Simulation summary

compound & space group & case & method & remark & result & expt. \\
\hline
monoclinic Tl2Ga2S3Te & Pm & - & PET-OMat-S (machine-learned potential) & doubtful: it relaxed to a cell whose proportions differ from the given one's by over 8%; without LO-TO splitting & highest optical phonon frequency at Γ 313 cm^-1 & - \\
monoclinic SnS2O8 & C2/m & - & r2SCAN+rVV10 & - & median optical excitation energy 11.85 eV & - \\
CuVF6 & R-3 & - & r²SCAN & - & calculated lowest direct band-gap energy E_dir 0.352 eV & - \\
ZnCN2 & R-3m & - & GGA-PBEsol & - & calculated lowest direct band-gap energy E_dir 3.245 eV & - \\
ZrNbCN & Pmma & -0.5% biaxial strain in the (001) plane & r²SCAN & - & V/N 12 Å³/atom & - \\
orthorhombic Sr2CaCl6 & Immm & - & r2SCAN+D3(BJ) & - & V/N 27 Å³/atom & - \\
LaInH6 & R-3m & - & HSE & - & formation enthalpy 0.0 eV/atom & - \\
trigonal PbV2O6 & P-31m & - & r²SCAN & - & calculated lowest direct band-gap energy E_dir 0.771 eV & PbV2O6 (Pnma): band gap = 2.6 eV \\
orthorhombic SrTiO3 & Amm2 & - & MGGAC & - & me* 0.67 m_0 & SrTiO3 (Pm-3m): electron mass = 1.3 m_e (density-of-states, degenerate n-type, Schottky barrier tunnelling) \\
cubic HfLi4Zn & F-43m & - & GGA-PBEsol & - & bulk modulus 41 GPa & - \\
tetragonal CrNi2AuN & P4/mmm & - & MVS & not the ground state & magnetic moment 0.7 μ_B/atom & - \\
Au2CoSn & P4/mmm & - & optB88-vdW+SOC & - & magnetic moment 0.4 μ_B/atom & - \\